First-principles data

Crystal	Symmetry	Theory	Result	experiment
tetragonal GaMoSb	I4mm	r²SCAN	ρ 9.249 g/cm³; mean distance to the closest neighbouring atom 2.769 Å; lattice constant a 3.461 Å; lattice parameter c 8.617 Å; average Ga-site bond length (10 nearest neighbors) 2.848 Å	-
rhombohedral GaCdPdBa	R3m	r²SCAN	ρ 6.667 g/cm³; mean distance to the closest neighbouring atom 2.877 Å; lattice constant a 4.553 Å; lattice parameter c 17.73 Å; average Cd-site bond length (6 nearest neighbors) 2.824 Å	-
rhombohedral InSc3O6	R-3	r²SCAN	ρ 4.676 g/cm³; mean distance to the closest neighbouring atom 2.069 Å; lattice constant a 8.964 Å; lattice parameter c 10.58 Å; average In-site bond length (6 nearest neighbors) 2.143 Å	-
rhombohedral Lu2SiS	R-3m	r²SCAN	ρ 7.920 g/cm³; mean distance to the closest neighbouring atom 2.771 Å; lattice constant a 3.919 Å; lattice parameter c 19.40 Å; average Lu-site bond length (6 nearest neighbors) 2.781 Å	-
ZrRu2Sn	Fm-3m	r²SCAN	ρ 10.28 g/cm³; mean distance to the closest neighbouring atom 2.786 Å; lattice constant a 6.434 Å; average Zr-site bond length (8 nearest neighbors) 2.786 Å	-
SC16 GaAs	Pa-3	r²SCAN	ρ 5.697 g/cm³; mean distance to the closest neighbouring atom 2.414 Å; lattice constant a 6.961 Å; shortest Ga–X distance (X any atom) 2.414 Å	GaAs (F-43m): density 5.318 g/cm³ (298 K)
trigonal Al8Zr3La	P3m1	r²SCAN	ρ 4.611 g/cm³; mean distance to the closest neighbouring atom 2.811 Å; lattice constant a 5.357 Å; lattice parameter c 9.106 Å; average La-site bond length (16 nearest neighbors) 3.276 Å	-
LaHBr2	P63/mmc	rVV10	ρ 4.859 g/cm³; mean distance to the closest neighbouring atom 2.742 Å; lattice constant a 4.131 Å; lattice parameter c 13.86 Å; average La-site bond length (3 nearest neighbors) 2.385 Å	-
monoclinic Bi3SbS4F4	Pm	r2SCAN+D3(BJ)	ρ 7.054 g/cm³; mean distance to the closest neighbouring atom 2.472 Å; lattice constant a 6.724 Å; b 3.887 Å; lattice parameter c 8.582 Å; conventional-cell β 90.02 degrees	-
TaSi5C4Ge2	P3m1	r²SCAN	ρ 5.215 g/cm³; mean distance to the closest neighbouring atom 1.977 Å; lattice constant a 3.260 Å; lattice parameter c 17.80 Å; average Ta-site bond length (3 nearest neighbors) 2.092 Å	-
triclinic GaRb2CsF6	P-1	PBEsol	ρ 4.209 g/cm³; mean distance to the closest neighbouring atom 2.176 Å; lattice constant a 6.235 Å; b 6.370 Å; lattice parameter c 6.579 Å; mean separation ⟨d⟩ between rubidium and its 6 closest neighbors 2.862 Å	-
monoclinic BaAs3	P2_1/c	HSE06	ρ 5.165 g/cm³; mean distance to the closest neighbouring atom 2.672 Å; lattice constant a 6.746 Å; b 8.096 Å; lattice parameter c 8.822 Å; conventional-cell β 104.9 degrees	-
tetragonal W3Ta2HfC6	P4/mmm	r²SCAN	ρ 14.78 g/cm³; mean distance to the closest neighbouring atom 2.203 Å; lattice constant a 3.136 Å; lattice parameter c 13.29 Å; average W-site bond length (6 nearest neighbors) 2.217 Å	-
tetragonal SnCs2Cl5Br	I4mm	r²SCAN	ρ 3.600 g/cm³; mean distance to the closest neighbouring atom 2.757 Å; lattice constant a 7.523 Å; lattice parameter c 10.46 Å; average Sn-site bond length (6 nearest neighbors) 2.484 Å	-
monoclinic Au2GeSe3	Cc	r²SCAN	ρ 7.528 g/cm³; mean distance to the closest neighbouring atom 2.405 Å; lattice constant a 7.003 Å; b 13.10 Å; lattice parameter c 6.796 Å; conventional-cell β 95.40 degrees	-
SnHf3O8	Immm	r²SCAN	ρ 8.681 g/cm³; mean distance to the closest neighbouring atom 2.075 Å; lattice constant a 6.434 Å; b 6.803 Å; lattice parameter c 6.837 Å; average Hf-site bond length (6 nearest neighbors) 2.088 Å	-
monoclinic LuSeO3F	P2_1/m	HSE06	ρ 5.499 g/cm³; mean distance to the closest neighbouring atom 1.842 Å; lattice constant a 4.329 Å; b 6.915 Å; lattice parameter c 6.500 Å; conventional-cell β 95.00 degrees	-
hexagonal Ga3CuAgLa	P-6m2	r²SCAN	ρ 7.750 g/cm³; mean distance to the closest neighbouring atom 2.720 Å; lattice constant a 5.513 Å; lattice parameter c 4.229 Å; average Ga-site bond length (8 nearest neighbors) 2.702 Å	-
rhombohedral RhYH6	R-3m	r²SCAN	ρ 5.008 g/cm³; mean distance to the closest neighbouring atom 1.731 Å; lattice constant a 4.421 Å; lattice parameter c 11.62 Å; average Y-site bond length (12 nearest neighbors) 2.435 Å	-
monoclinic Ga3AlTa4B4	Cm	r²SCAN	ρ 11.12 g/cm³; mean distance to the closest neighbouring atom 2.222 Å; lattice constant a 6.717 Å; b 6.159 Å; lattice parameter c 7.429 Å; conventional-cell β 103.0 degrees	-
tetragonal BiNd2O2	I4/mmm	PBEsol	ρ 8.368 g/cm³; mean distance to the closest neighbouring atom 2.537 Å; lattice constant a 3.927 Å; lattice parameter c 13.63 Å; average Nd-site bond length (4 nearest neighbors) 2.278 Å	a = 3.993 Å (powder)
La2SnGe	Pm	r²SCAN	ρ 6.553 g/cm³; mean distance to the closest neighbouring atom 3.046 Å; mean separation ⟨d⟩ between tin and its 9 closest neighbors 3.237 Å; mean separation ⟨d⟩ between germanium and its 9 closest neighbors 3.231 Å	-
orthorhombic NbCrC2	Pmm2	r²SCAN	ρ 7.053 g/cm³; mean distance to the closest neighbouring atom 2.113 Å; lattice constant a 2.757 Å; b 2.909 Å; lattice parameter c 4.959 Å; average Cr-site bond length (6 nearest neighbors) 2.104 Å	-
tetragonal GaTi2Hf	P4/mmm	PBEsol	ρ 8.473 g/cm³; mean distance to the closest neighbouring atom 2.874 Å; lattice constant a 4.065 Å; lattice parameter c 4.079 Å; average Ga-site bond length (12 nearest neighbors) 2.878 Å	-